compound  symmetry  case  method  remark  result  experimental value
SrLa<sub>2</sub>SnO<sub>6</sub>  R-3, #148  -3% uniaxial deformation along [11-20]  DFT (r2SCAN)  -  elastic strain energy 6.422 meV per atom; uniaxial stress (tension positive) -4.250 GPa  -
Li<sub>5</sub>YO<sub>4</sub>  C2/m, #12  -  DFT (r2SCAN)  -  mean Y-site bond distance (CN = 4) 2.171 Å  -
CoGa  P2<sub>1</sub>3, #198  -  AM05  doubtful  atomic volume 11.9 Å3/atom  CoGa (Pm-3m): volume = 11.98 Å³/atom (diffraction)
InGaAl2P4  Amm2  -0.5% biaxial strain in the (001) plane  HSEsol  -  calculated smallest direct gap 2.104 eV  -
Mn<sub>5</sub>Ga  Cmmm, #65  -  N12  -  calculated band-gap energy 0.00 eV  -
Nb<sub>3</sub>Ti<sub>3</sub>Ge<sub>2</sub>Si  P-62m, #189  -  DFT (r2SCAN)  -  atomic volume 16.2 Å3/atom  -
W3MoRu2  Cmmm  -  HISS  -  calculated band-gap energy 0.00 eV  -
MnNi2Ga  P4/mmm  on the lattice of MnIr2Ga  hybrid DFT (HSE06)  -  average DOS within approximately ±0.2 eV of the Fermi level 0.125 states/eV per atom; spin polarisation of the electronic states near the Fermi level 73.07 %; highest spin moment of any atom 4.251 μB  MnNi2Ga (Fm-3m): ordered moment = 2.27 μB (for Mn, 230 K, Mn on Mn site)
TlIn<sub>3</sub>H<sub>4</sub>O<sub>4</sub>  P1, #1  -  MACE-MPA-0+D3(BJ) (machine-learned potential)  -  lowest zone-center optical phonon frequency (negative if imaginary) 32.93 cm-1  -
Mg5ZnSe2Te4  P3m1  -  r2SCAN+SOC  -  average electron effective mass 0.18 m_0  -
Pb<sub>2</sub>SrS<sub>3</sub>  P-3m1, #164  -  PET-OMAD-S (machine-learned potential)  -  C44 43.23 GPa; ν<sub>H</sub> 0.277; isotropic aggregate V<sub>P</sub> 3.769 km/s; polycrystalline transverse sound velocity 2.093 km/s; Debye temperature from elastic wave velocities 233.7 K  -
YHf<sub>2</sub>NbO<sub>8</sub>  I-4, #82  -  DFT (PBEsol)  doubtful: the cell is unstable against strain in DFT  C11 336.1 GPa; C12 110.8 GPa; C13 91.46 GPa; C33 290.2 GPa; C44 30.51 GPa  -
ordered InP<sub>0.6</sub>Sb<sub>0.4</sub>  R3m, #160  -  PET-OMAD-S (machine-learned potential)  -  G<sub>Hill</sub> 23.22 GPa; Young's modulus E in the Hill approximation 60.78 GPa; C11 85.75 GPa; C12 36.53 GPa; C13 33.17 GPa; C33 99.43 GPa  -
RhAu<sub>2</sub>Zn<sub>3</sub>  P4/mmm, #123  -  MACE-MPA-0 (machine-learned potential)  -  K<sub>0</sub> 129 GPa  -
Cu<sub>3</sub>Te<sub>2</sub>  P4mm, #99  -  SCAN  -  atomic volume 19.1 Å3/atom  -
NbRuRhAl  I-4m2, #119  -  DFT (PBEsol)  without LO-TO splitting  ω<sub>max</sub>(Γ) 313 cm-1  -
LaInAl3  I4mm  -  DFT (r2SCAN)  -  (ρλ)_c 11.34 10⁻¹⁶ Ω m²  -
FeIr5  Cmmm  +1.2% uniaxial strain along [100]  hybrid DFT (HSE06)  -  atomic volume 14.0 Å3/atom  -
Ga5AlP4As2  Pmm2  -  N12  -  calculated band-gap energy 1.45 eV  -
TiSn  P6<sub>3</sub>/mmc, #194  -  rVV10  -  average DOS within approximately ±0.2 eV of the Fermi level 0.646 states/eV per atom; average band velocity magnitude at E<sub>F</sub> 2.794 10⁵ m/s  -
tetragonal Fe<sub>2</sub>B  I4/mcm, #140  P = 16 GPa  HSE03  -  atomic volume 8.8 Å3/atom  Fe2B (I4/mcm) at ambient pressure: volume = 9.24 Å³/atom (diffraction)
BaMg<sub>2</sub>As<sub>2</sub>  C2/m, #12  -  PET-OMAD-S (machine-learned potential)  -  K<sub>0</sub> 47 GPa  -
Na<sub>6</sub>B<sub>2</sub>AsP<sub>3</sub>  R3, #146  -  DFT (PBEsol)  -  ΔE<sub>f</sub> -0.28 eV/atom  -
CuZnGaSe<sub>3</sub>  Cm, #8  -  MS2  doubtful: it includes the strain energy of another functional's geometry  ΔE<sub>f</sub> -0.49 eV/atom  -